Calculated properties

tetragonal barium titanium oxide (P4mm), +1.2% biaxial strain parallel to (110)
functional: DFT-PBEsol
remark: doubtful
hole mass (harmonic mean over directions): 1.243 m_e

PbC3 (P-4m2)
functional: PET-OMat-S (machine-learned potential)
volume: 12.1 Å³ per atom

Ag2Se (I4/mmm)
functional: DFT-PBEsol
volume: 20.7 Å³ per atom
experimental value: Ag2Se (P212121): volume = 19.86 Å³/atom (290 K, diffraction)

orthorhombic zinc germanium dinitride, +2.4% biaxial strain parallel to (001)
functional: CHGNet 0.3.0+D3(BJ) (machine-learned potential)
energy relative to the unstrained cell: 10.30 meV/atom
mean in-plane stress, positive in tension: 5.947 GPa

CdZnTe2 (P-4m2), -2% biaxial strain parallel to (001)
functional: HSE06@PBE
calculated band gap: 1.46 eV

trinickel boride (Pnma)
functional: DFT-PBEsol
density of states within about 0.4 eV of the Fermi level: 0.896 states/eV per atom

In2AlAs3 (I-4m2)
functional: PET-OMat-S (machine-learned potential)
elastic constant C44: 38.30 GPa
Poisson's ratio (Hill average): 0.271
Vickers hardness (empirical estimate): 4.393 GPa
longitudinal speed of sound in a polycrystal: 4.366 km/s
transverse speed of sound in a polycrystal: 2.447 km/s
elastic Debye temperature: 268.9 K

Cd2SeTe (P3m1)
functional: DFT-PBEsol
volume: 31.8 Å³ per atom

CsCl-type LuHg (Pm-3m)
functional: DFT-PBEsol
density of states within about 0.2 eV of the Fermi level: 0.717 states/eV per atom
mean Fermi velocity: 4.982 10⁵ m/s
Drude plasma energy (mean over directions): 5.123 eV
resistivity times mean free path, ρλ (mean over directions): 11.97 10⁻¹⁶ Ω m²

GaAl3Sb4 (P-4m2)
functional: optB88-vdW
calculated band gap: 0.85 eV

ScZn2Se3F (P-6m2), pressure: 8 GPa
functional: DFT-HSE06
calculated smallest direct gap: 2.297 eV

TaWTe4, freestanding sheet, isotropic in-plane strain of -1%
functional: MS2
calculated band gap: 0.00 eV